Benchmark for CeNiAl (P-62m)

Lattice constant c: calculated: r2SCAN 4.023 Å | experiment: 4.02 Å (ZrNiAl type); 4.021 Å
Lattice constant a: calculated: r2SCAN 6.865 Å | experiment: 6.98 Å (ZrNiAl type); 6.976 Å